Simulation summary

[BKS (force field)] moganite (silicon(IV) oxide), (010)-plane biaxial strain: +1.5% (remark: doubtful): volume = 12.4 Å³ per atom [lab value: unstrained SiO2 (C2/c): volume 12.67 Å³/atom (298 K, diffraction)]
[r²SCAN] Si₃Ge₇ (R3m), (0001)-plane biaxial strain: -1%: volume = 21.6 Å³ per atom